compound, space group, system, method, remark, result, experiment
AgY, Pnma, -, r²SCAN, -, volume 24.7 Å³ per atom, AgY (Pm-3m): volume = 23.52 Å³/atom (diffraction)
KLaS4Si, P21, -, r2SCAN+rVV10, -, mean Bader basin volume (K) 21.5 Å³; mean Bader basin volume (La) 20.9 Å³; mean Bader basin volume (Si) 5.4 Å³; mean Bader basin volume (S) 32.5 Å³, -
GeMnNi6, P4/mmm, -, r²SCAN, -, colour CIELAB (L*) 84; colour CIELAB (a*) -2; colour CIELAB (b*) 5; colour CIELAB (C*) 5, -
Rb2UO2F4, C2/m, -, r2SCAN shifted to the HSE06 gap + SOC, -, refractive index at long wavelengths 1.57; electronic permittivity 2.47; refractive index at 589 nm 1.59; birefringence at long wavelengths 0.155; birefringence at 589 nm 0.161; Abbe number 63, -
Bi4Hf, P4/mcc, -, r2SCAN+rVV10, -, permittivity at 633 nm (ε1) -4.3; permittivity at 633 nm (ε2) 26, -
CuHfSi4Zr, Cmcm, -, r²SCAN, -, mean Bader basin volume (Hf) 13.5 Å³; mean Bader basin volume (Zr) 13.7 Å³; mean Bader basin volume (Cu) 12.4 Å³; mean Bader basin volume (Si) 17.7 Å³, -
Cs2Li2PuS4, C2/m, -, r2SCAN+rVV10, -, calculated least direct gap 0.97 eV; calculated band gap with spin-orbit coupling 0.51 eV, -
HfPd6Te, P4/mmm, -, r²SCAN, -, mean Bader basin volume (Hf) 12.2 Å³; mean Bader basin volume (Pd) 16.4 Å³; mean Bader basin volume (Te) 20.1 Å³, -
CuSe7SiTb3, P63, -, HSE06, 4f levels left out, calculated band gap 2.35 eV, -
Li5NBr2, Immm, -, r2SCAN + SOC, -, valence spin splitting 0.00 meV; valence spin splitting coefficient α 0.00 eV Å; conduction spin splitting 0.00 meV; conduction spin splitting coefficient α 0.00 eV Å, -
C6TaTi5, C2/m, -, r²SCAN, -, reflectance (450 nm) 46 %; reflectance (550 nm) 45 %; reflectance (633 nm) 46 %; reflectance (650 nm) 46 %, -
CdKSb, P4/nmm, Mössbauer signal from 121Sb nuclei, r2SCAN+rVV10, -, isomer shift against InSb (Sb) 0.44 mm/s; quadrupole coupling (Sb) -0.53 mm/s; field gradient Vzz (Sb) 1.22 ×10²¹ V/m²; field gradient's asymmetry (Sb) 0.00, -
SrMg2AuSi, I4mm, -, r²SCAN, -, states at the Fermi level per eV per atom of its element (Sr 4d) 0.55; states at the Fermi level per eV per atom of its element (Au 5d) 0.052; states at the Fermi level per eV per atom of its element (Si 3p) 0.42, -
SrSe2, C2/c, -, r2SCAN+rVV10, -, nearest neighbours (Se–Se) 2.43 Å; nearest neighbours (Sr–Se) 3.12 Å, -
Ga2InZn3, C2/m, -, r²SCAN, -, unscreened plasma energy of free electrons 7.49 eV; least unscreened plasma energy over polarisations 6.54 eV; lowest plasmon 12.52 eV; plasmonic quality −ε1/ε2 at 633 nm 1.2; sunlight absorbed by an opaque piece 16 %; daylight through a 10 nm film 10 %, -
ordered W0.5Mo0.5, P21/m, -, r²SCAN, -, nearest neighbours (W–Mo) 2.73 Å, -
Cu3Mg2Y2, C2/m, -, r²SCAN, -, mean Bader basin volume (Y) 20.8 Å³; mean Bader basin volume (Mg) 7.7 Å³; mean Bader basin volume (Cu) 28.3 Å³, -
H2LiMnO8P2, P21212, -, r2SCAN+U, -, mean Bader basin volume (Li) 3.3 Å³; mean Bader basin volume (Mn) 8.0 Å³; mean Bader basin volume (H) 1.2 Å³; mean Bader basin volume (P) 2.8 Å³; mean Bader basin volume (O) 15.1 Å³, -
Hg4ZnTe5, R3m, -, r2SCAN+rVV10, -, permittivity at 633 nm (ε1) 14; permittivity at 633 nm (ε2) 10, -
AuFe2La6, Immm, -, r²SCAN, -, nearest neighbours (Fe–Fe) 2.24 Å; nearest neighbours (La–Fe) 2.78 Å; nearest neighbours (La–Au) 3.07 Å, -
La2MgGa3Al4, P-4m2, -, r²SCAN, -, "electrons per atom (filled shells, Ga 4p) 2.4; band centre from the Fermi level (filled shells, Ga 4p) -3.36 eV; electrons per atom (filled shells, Al 3p) 2.1; band centre from the Fermi level (filled shells, Al 3p) -3.42 eV", -
Na2Zn(SeO4)2·2H2O, P-1, -, r²SCAN, -, quadrupole coupling size (Zn) 14.3 MHz; highest NQR line (Zn) 4.14 MHz; field gradient Vzz (Se) -3.16 ×10²¹ V/m²; field gradient's asymmetry (Se) 0.30, -
MgSr8, I4/mmm, -, r²SCAN, -, absorption of a small sphere in water (400 to 700 nm) 68 μm²/μm³; absorption of a small sphere in water (700 to 1350 nm) 7.5 μm²/μm³, -
C3H8AgN5O2, P21, -, r2SCAN+rVV10, -, nearest neighbours (N–H) 1.01 Å; nearest neighbours (C–N) 1.16 Å; nearest neighbours (C–O) 1.25 Å; nearest neighbours (O–N) 1.28 Å; nearest neighbours (Ag–N) 2.13 Å, -
KBaBP2O8, Cc, -, r²SCAN, -, quadrupole coupling size (Ba) 61.5 MHz; highest NQR line (Ba) 34.6 MHz; field gradient Vzz (B) -0.092 ×10²¹ V/m²; field gradient's asymmetry (B) 0.95; quadrupole coupling size (B) 0.090 MHz; highest NQR line (B) 0.051 MHz, -
CoNiPdS4, Imma, -, r²SCAN, -, formation energy -0.46 eV per atom, -
Ba4Cl5P, Immm, -, r2SCAN+rVV10, -, volume 35.3 Å³ per atom, -
Cl4RbRe, Cmcm, -, r2SCAN+rVV10, -, "electrons per atom (filled shells, Rb 4p) 6.0; band centre from the valence band top (filled shells, Rb 4p) -9.65 eV; electrons per atom (filled shells, Re 5d) 5.2; band centre from the valence band top (filled shells, Re 5d) -3.32 eV; electrons per atom (filled shells, Cl 3p) 5.4; band centre from the valence band top (filled shells, Cl 3p) -2.93 eV", -
Ta9O21(PO4), I-4, -, r²SCAN, -, elastic constant (C16) -75.6 GPa, -
Ga5Ru6Sb, Immm, -, r²SCAN, -, interband ε2 (3 eV) 12; interband ε2 (5 eV) 5.6, -
Ba2In2O10SSi3, Pca21, -, r²SCAN, -, electron density of states mass 0.46 m_e; effective density of conduction states at 300 K 7.8e+18 per cm³; distance to the next conduction band 0.12 eV; hole mass 23 m_e; hole density of states mass 14 m_e; effective density of valence states at 300 K 1.3e+21 per cm³, -
AsCl7Rb3, P4/mbm, -, r2SCAN+rVV10, -, formation energy -1.61 eV per atom, -